When Sn3Ni8Mn5 (space group R-3m) is calculated with PBE, the volume is 13 Å³/atom.

We ran PBE on Nb5C2N3 (space group Immm) (-2.4% biaxial strain in the (001) plane) and found that its volume is 11 Å³/atom.

We ran PBE+D3(BJ) on MoWSe4 (space group P-3m1) and found that its volume is 20 Å³/atom.

We ran rigid-ion Morse (force field) on Zn2MgO3 (space group Cm) (+1.6% biaxial strain in the (001) plane) and found that its volume is 12 Å³/atom.

When CuAu-ordered GaAs0.5P0.5 is calculated with rSCAN, the volume is 22 Å³/atom.

When CaYAl8 (space group Cmmm) (-1.2% uniaxial strain along [010]) is calculated with PET-OMAD-S (machine-learned potential), the volume is 20 Å³/atom.

We ran r2SCAN on A15 Nb3Sn (space group Pm-3n) and found that its volume is 19 Å³/atom. In experiments on it, the volume is 18.49 Å³/atom (diffraction).

We ran Tersoff (force field) on α-quartz silica (-1.5% biaxial strain in the (11-20) plane) and found that its volume is 14 Å³/atom. In the lab, unstrained SiO2 (P3221) shows a volume of 12.56 Å³/atom (diffraction).

We ran PBE on CsCl-type MnRh (remark: not the ground state) and found that its volume is 14 Å³/atom. Experiment gives it a volume of 14.10 Å³/atom (diffraction).

We ran rev-vdW-DF2 on ZnGeS3 (space group R3m) and found that its volume is 20 Å³/atom.

When HgSO4 (mercuric sulfate) (space group F-43m) is calculated with PBE, the volume is 26 Å³/atom. When HgSO4 (Pmn21) is measured, the volume is 12.65 Å³/atom (diffraction).

We ran MACE-MPA-0 (machine-learned potential) on Ta5N6 (space group P63/mcm) (+3% biaxial strain in the (10-10) plane) and found that its volume is 12 Å³/atom. In experiments on unstrained Ta5N6 (P63/mcm), the volume is 10.92 Å³/atom (diffraction).

When Ga4N3P (space group P3m1) is calculated with LDA, the volume is 13 Å³/atom.

We ran PBEsol on orthorhombic perovskite magnesium metagermanate and found that its volume is 9 Å³/atom. As measured, MgGeO3 (C2/c) has a volume of 10.88 Å³/atom (293 K, diffraction).

We ran PBE on ordered Sc0.5Al0.25In0.25N (space group Imma) and found that its volume is 11 Å³/atom.

We ran PBE on FeMo (space group R-3m) (remark: not the ground state) and found that its volume is 14 Å³/atom.

We ran r2SCAN on Zn5Mg2O7 (space group R3m) (-0.5% biaxial strain in the (10-10) plane) and found that its volume is 12 Å³/atom.

When ordered Sc0.5In0.375Al0.125N (space group Pm) is calculated with r2SCAN, the volume is 12 Å³/atom.

When β′-ZnAg (space group Pm-3m) is calculated with MACE-MPA-0 (machine-learned potential), the volume is 16 Å³/atom. Experiment gives it a volume of 15.72 Å³/atom (diffraction).

When LaPdInO4 (space group I4mm) is calculated with PBE, the volume is 14 Å³/atom.

When GaB5N4P2 (space group Amm2) is calculated with GFN1-xTB (tight binding), the volume is 13 Å³/atom.

We ran PBE on TlCu2Se2 (space group I4/mmm) (-2.4% biaxial strain in the (100) plane) and found that its volume is 21 Å³/atom.

We ran PBE on α-quartz GeO2 (space group P3221) (+1% biaxial strain in the (10-10) plane) and found that its volume is 15 Å³/atom. Experiment gives unstrained GeO2 (P3221) a volume of 13.53 Å³/atom (diffraction).

We ran PBEsol on rock salt zirconium nitride (space group Fm-3m) (+0.8% biaxial strain in the (001) plane) and found that its volume is 12 Å³/atom. As measured, unstrained ZrN (Fm-3m) has a volume of 11.99 Å³/atom (diffraction).

We ran PBEsol on In2Al4As4BiP (space group P3m1) (at 3 GPa) and found that its volume is 24 Å³/atom.

When SnTiBa2O6 (space group Pmm2) (-2% biaxial strain in the (001) plane) is calculated with rigid-ion Morse (force field) (remark: doubtful), the volume is 13 Å³/atom.

When In2GaAl3N6 (space group Cm) is calculated with PET-OMat-S (machine-learned potential), the volume is 12 Å³/atom.

When TaVO4 (space group P-4m2) is calculated with r2SCAN, the volume is 10 Å³/atom.

We ran PBE on ordered K0.8Na0.2Cl (space group C2/m) (-1% biaxial strain in the (001) plane) and found that its volume is 30 Å³/atom.

We ran rVV10 on TlSbSTe (space group Pmm2) and found that its volume is 30 Å³/atom.

When fluorite-type tin dioxide is calculated with PBE, the volume is 11 Å³/atom. As measured, SnO2 (P42/mnm) has a volume of 11.97 Å³/atom (diffraction).

We ran GFN1-xTB (tight binding) on 4H-silicon carbide (space group P63mc) and found that its volume is 11 Å³/atom. As measured, SiC (R3m) has a volume of 10.33 Å³/atom (diffraction).